GFN1-xTB (tight binding) run on Bi₂Se₃ (bismuth(III) selenide) (Pnma) finished: volume = 25.1 Å³/atom; vs experimental value: volume = 28.11 Å³/atom (diffraction)